First-principles data

| formula | symmetry | system | expt. | method | remark | cell volume per atom [A^3/atom] |
|---|---|---|---|---|---|---|
| Ta2W3CN4 | Amm2 | -0.5% [001] uniaxial strain | - | GGA-PBEsol | - | 10.3 |
| Li2NbBiO6 | R-3 | +1.5% biaxial strain in the (0001) plane | - | GGA-PBE | - | 11.8 |
| hcp Mg | P63/mmc | +0.75% uniaxial strain along [11-20] | unstrained Mg (P63/mmc): volume = 23.79 Å³/atom (diffraction) | DFT-LDA | - | 21.6 |
| In2GeSiO7 | Cm | - | - | SevenNet-0 (machine-learned potential) | - | 12.9 |
| SnSi5Ge6 | Cm | +1% [010] uniaxial strain | - | GGA-PBEsol | - | 22.6 |
| AuBiOSe | R3m | - | - | GGA-PBEsol | - | 19.1 |
| NiAs-type NbS | - | - | volume = 15.42 Å³/atom (diffraction) | vdW-DF2 | doubtful: it relaxed to a cell whose proportions differ from the given one's by over 8% | 17.5 |
| tantalum niobium carbide TaNb5C6 | P-6 | under biaxial strain of +2% in the (0001) plane | - | SevenNet-0 (machine-learned potential) | - | 12.6 |
| zinc indium oxide ZnIn2O4 | Pnma | external pressure of 6 GPa | - | SevenNet-0 (machine-learned potential) | - | 12.7 |
| HfNiSi2 | Pmm2 | - | - | PET-MAD-S 1.6 (machine-learned potential) | - | 14.8 |
| PtNi3Si4 | Pm | -1.5% biaxial strain in the (001) plane | - | GGA-PBEsol | - | 12.4 |
| zirconium titanium nitride Zr5TiN6 | C2/m | - | - | optB88-vdW | - | 11.8 |